Simulation summary

When YGa2 (P6/mmm) is calculated with BLYP, the density of states at the Fermi level is 0.417 states/eV per atom and the mean Fermi velocity is 5.985 10⁵ m/s. When Al1 Ga1 Ge2 Mn2 (#99) (-2.4% biaxial strain in the (110) plane) is calculated with DFT (PBE), the density of states at the Fermi level is 0.741 states/eV per atom, the spin polarisation near the Fermi level is -73.27 % and the largest spin moment on one atom is 1.741 μB. When Cd4 S2 Se1 Te1 (#99) is calculated with optB88-vdW, the density of states at the Fermi level is 0.125 states/eV per atom. When Rh1 Sn1 (#194) is calculated with optB88-vdW, the density of states at the Fermi level is 0.358 states/eV per atom and the mean Fermi velocity is 7.969 10⁵ m/s. We ran vdW-DF-C09 on 1T-VTe₂ and found that its density of states at the Fermi level is 0.731 states/eV per atom, its mean Fermi velocity is 2.285 10⁵ m/s, its spin polarisation near the Fermi level is 40.77 % and its largest spin moment on one atom is 1.124 μB. When a sheet of Ga2Se2Te (on the lattice of Sb2Se2Te) is calculated with DFT (PBEsol), the density of states at the Fermi level is 0.646 states/eV per atom. We ran DFT-LDA on S1 Sb1 Sc1 Te2 (#160) and found that its density of states at the Fermi level is 0.009 states/eV per atom. We ran DFT-LDA on Bi2 S3 Ta1 (#164) (at 1 GPa) (remark: doubtful) and found that its density of states at the Fermi level is 0.623 states/eV per atom. We ran DFT-LDA on Al1 Ga1 N1 P1 (#25) and found that its density of states at the Fermi level is 0.030 states/eV per atom. We ran DFT (PBEsol) on Cd4 Sc1 (#87) and found that its density of states at the Fermi level is 0.522 states/eV per atom. When δ-TiN (+1% uniaxial strain along [001]) is calculated with DFT (PBEsol), the density of states at the Fermi level is 0.411 states/eV per atom, the mean Fermi velocity is 7.276 10⁵ m/s, the energy relative to the unstrained cell is 1.723 meV/atom and the uniaxial stress, positive in tension is 5.940 GPa. We ran r2SCAN meta-GGA on Cu2 Ge1 O6 Sn1 (#146) (at 4 GPa) and found that its density of states at the Fermi level is 0.597 states/eV per atom, its spin polarisation near the Fermi level is -100 % and its largest spin moment on one atom is 0.711 μB. When B6 Y1 (#221) is calculated with r2SCAN meta-GGA, the density of states at the Fermi level is 0.118 states/eV per atom. We ran revPBE on As1 I1 Zn2 (#187) (at 0.5 GPa) and found that its density of states at the Fermi level is 0.189 states/eV per atom and its mean Fermi velocity is 5.150 10⁵ m/s. When N2 Nb1 Ta1 (#187) (at 12 GPa) is calculated with DFT-LDA, the density of states at the Fermi level is 0.179 states/eV per atom and the mean Fermi velocity is 4.903 10⁵ m/s. When Mo1 O6 W1 (#123) is calculated with DFT (PBEsol), the density of states at the Fermi level is 0.059 states/eV per atom. When TiWAl (P-6m2) (at 7.5 GPa) is calculated with DFT (PBEsol), the density of states at the Fermi level is 0.438 states/eV per atom and the mean Fermi velocity is 5.222 10⁵ m/s. We ran r2SCAN meta-GGA on Co1 Fe1 Sb4 (#10) and found that its density of states at the Fermi level is 0.136 states/eV per atom, its spin polarisation near the Fermi level is 15.90 % and its largest spin moment on one atom is 0.813 μB. When Al4C2Sn (R3m) is calculated with DFT (PBE), the density of states at the Fermi level is 0.211 states/eV per atom. When Ge1 Pd1 Pt1 Si1 (#6) (at 10 GPa) is calculated with r²SCAN+rVV10+SOC, the density of states at the Fermi level is 0.237 states/eV per atom. We ran r2SCAN meta-GGA on VNiCu (Imm2) (+3% uniaxial strain along [001], other dimensions held) and found that its density of states at the Fermi level is 0.631 states/eV per atom and its mean Fermi velocity is 3.703 10⁵ m/s. We ran DFT (PBEsol) on Zn2SbI (P-6m2) (at 0.5 GPa) and found that its density of states at the Fermi level is 0.324 states/eV per atom and its mean Fermi velocity is 7.168 10⁵ m/s. As measured, unstrained TbAs (Fm-3m) has an ordered moment of 7.7 μB (for Tb, at a low temperature, by neutron diffraction). When B1 TbAs (-1.5% biaxial strain in the (001) plane) is calculated with SCAN, the density of states at the Fermi level is 0.073 states/eV per atom, the spin polarisation near the Fermi level is 65.36 % and the largest spin moment on one atom is 5.887 μB. We ran DFT (PBEsol) on SbAuS3 (R3c) (at 0.5 GPa) and found that its density of states at the Fermi level is 0.456 states/eV per atom. We ran DFT-LDA on Lu1 Se1 (#216) and found that its density of states at the Fermi level is 0.513 states/eV per atom, its mean Fermi velocity is 6.006 10⁵ m/s and its energy relative to the rocksalt structure is 512.0 meV/atom. We ran DFT (PBEsol) on O3 Pb1 Ru1 (#221) and found that its density of states at the Fermi level is 0.611 states/eV per atom, its spin polarisation near the Fermi level is -2.41 % and its largest spin moment on one atom is 0.646 μB. When Cl6 K2 W1 (#225) (at 1 GPa) is calculated with DFT (PBEsol), the density of states at the Fermi level is 1.131 states/eV per atom. When SnGeTe2 (Pmn21) (at 3 GPa) is calculated with rev-vdW-DF2, the density of states at the Fermi level is 0.070 states/eV per atom. When O6 Ru1 Sr2 Ti1 (#87) is calculated with DFT (PBE), the density of states at the Fermi level is 0.213 states/eV per atom, the spin polarisation near the Fermi level is -94.67 % and the largest spin moment on one atom is 1.354 μB. When CoSi (Fm-3m) is calculated with DFT (PBEsol), the density of states at the Fermi level is 0.660 states/eV per atom, the mean Fermi velocity is 4.680 10⁵ m/s and the energy relative to the Pmmn structure is 553.0 meV/atom. When FeIr3Sn4 (R3) is calculated with RPBE (remark: not the ground state), the density of states at the Fermi level is 0.617 states/eV per atom, the spin polarisation near the Fermi level is -59.03 % and the largest spin moment on one atom is 1.862 μB. When Al4 C2 Si1 (#160) is calculated with r2SCAN meta-GGA, the density of states at the Fermi level is 0.399 states/eV per atom.